wurtzite cadmium telluride | DFT (LDA) | calculated minimum vertical band gap 0.703 eV [measured: CdTe (P63mc): band gap = 1.47 eV (film, UV-Vis absorption)]
α-NaFeO2-type potassium bismuth sulfide | revPBE | calculated minimum vertical band gap 1.871 eV [measured: KBiS2 (alloy, Fm-3m): band gap = 1.23 eV (diffuse reflectance)]
rock-salt calcium telluride, at 6 GPa | GW (G₀W₀@PBE) | calculated minimum vertical band gap 3.625 eV
tetragonal Ga3P2Sb [I-4m2] | DFT (PBEsol) | calculated minimum vertical band gap 0.436 eV [measured: Ga3P2Sb (alloy, F-43m): band gap = 1.7 eV (film, spectroscopic ellipsometry)]
antifluorite Na2Se [Fm-3m] | HSE06@PBE | calculated minimum vertical band gap 2.961 eV
rhombohedral TiSiC2 [R3m], +0.75% biaxial strain in the (0001) plane | HSEsol | calculated minimum vertical band gap 2.234 eV
tetragonal Ga2AlP2Sb [I-4m2], on the lattice of Ga2AlP2As | HSE06@PBE | calculated minimum vertical band gap 1.344 eV
cubic zinc sulphide | PBE0 | calculated minimum vertical band gap 4.224 eV [measured: band gap = 3.54 eV (β, 300 K)]
half-Heusler LiGaSi, on the lattice of LiAlSi | hybrid DFT (HSE06) | calculated minimum vertical band gap 1.860 eV
trigonal ordered In0.5Ga0.5N [P3m1], +1.2% biaxial strain in the (0001) plane | DFT (PBEsol) | calculated minimum vertical band gap 0.309 eV [measured: In0.5Ga0.5N (alloy, wurtzite, P63mc): band gap = 1.75 eV (film, 295 K, optical absorption)]
tetragonal ordered Mg0.5Hg0.5S [P-4m2], +1% biaxial strain in the (001) plane | DFT (PBEsol) | calculated minimum vertical band gap 1.079 eV
InAl2P2As [I-4m2], +1.5% biaxial strain in the (001) plane | HSE06@PBE | calculated minimum vertical band gap 2.442 eV